CuAl$_3$ (Cmmm) by EAM (force field) → atomic volume 15.5 Å³/atom
wurtzite GeC (P63mc), at 1.5 GPa by PET-OMAD-S+D3(BJ) (machine-learned potential) → mean κ$_{lat}$ (T = 300 K) 267.0 W m-1 K-1, κ$_L$ perpendicular to c at 300 K 274.0 W m-1 K-1, c-axis lattice thermal conductivity at 300 K 252.9 W m-1 K-1, orientation-averaged phonon thermal conductivity at 300 K for isotopically pure material 937.3 W m-1 K-1
B2 RuTi by r2SCAN meta-GGA → atomic volume 14.4 Å³/atom [experiment: volume = 14.42 Å³/atom (diffraction)]
beta-LiAl, +3% uniaxial strain along [111] by PBE+D4 → atomic volume 15.9 Å³/atom